Simulation summary

DD-r²SCANH with spin-orbit coupling predicts that ordered Sr0.5Ca0.5Al2Se4 in P422 has a calculated VBM–CBM gap of 4.55 eV.
HSE predicts that Li2ZnGeS4 in Pmn21 has a calculated VBM–CBM gap of 3.43 eV. Measurements on Li2ZnGeS4 (α, orthorhombic) find a band gap of 4.07 eV.
r²SCAN gives DyReB2 in Pnma a B0 of 217 GPa.
G0W0 with spin-orbit coupling predicts that CsAsF4 in Cc has a calculated VBM–CBM gap of 8.00 eV.
r²SCAN predicts that BaCu5ZnP2 in P4/mmm has a formation energy from the elements of -0.43 eV per atom.
r²SCAN predicts that Co4BeGaSi2 in P4/mmm has a highest magnetic moment on any atom of 0.71 μB, a saturation magnetization of 0.00 T, a spin polarization ratio at the Fermi energy (absolute value) of 0.0 % and a FM stabilisation energy against the most favourable competing order of -4.3 meV per magnetic atom.
r²SCAN predicts that K4OBr2 in I4/mmm has an electronic dielectric constant of 2.56.
r²SCAN gives AgCrSe2 in R-3m a highest magnetic moment on any atom of 3.01 μB, a saturation magnetization of 0.00 T and a FM stabilisation energy against the most favourable competing order of -5.1 meV per magnetic atom. Experimentally, AgCrSe2 (hexagonal delafossite-type, polar R3m) has a saturation moment per atom of 0.7 μB (single crystal, in a saturating field, pulsed-field magnetization). Experimentally, AgCrSe2 (layered R3m, ordered Ag) has an ordered moment of 2.58 μB (for Cr, 1.5 K, neutron powder diffraction).
r²SCAN+rVV10 gives BaIr2P2 in I4/mmm a formation energy from the elements of -0.97 eV per atom.
r²SCAN+rVV10 gives Li3AgBr4 in Pm-3m an electron effective mass m* of 0.28 m_0.
HSE06+D3 predicts that BiSI in Pmmn has a formation energy from the elements of -0.40 eV per atom. Measurements on BiSI (Pnma) find a formation enthalpy of -120 kJ/mol (at 298 K, by electromotive force measurements).
r²SCAN, from the optical spectrum predicts that Mg4Al3Ge4 in C2/m has an ωp,intra of 4.49 eV.
r²SCAN gives Zr2Co3Ni in R-3m a magnetic moment per atom of 0.55 μB/atom.
r²SCAN gives TcP in P-6m2 an atomic volume of 14.0 Å³/atom.
r²SCAN gives LaPdTl in P-62m a magnetic moment per atom of 0.00 μB/atom.
HSE gives Na2TlSb in Fm-3m an electronic dielectric constant of 26.70, a lowest optical phonon frequency at Γ of 25 cm^-1 and a highest Γ-point phonon frequency including LO–TO splitting of 159 cm^-1.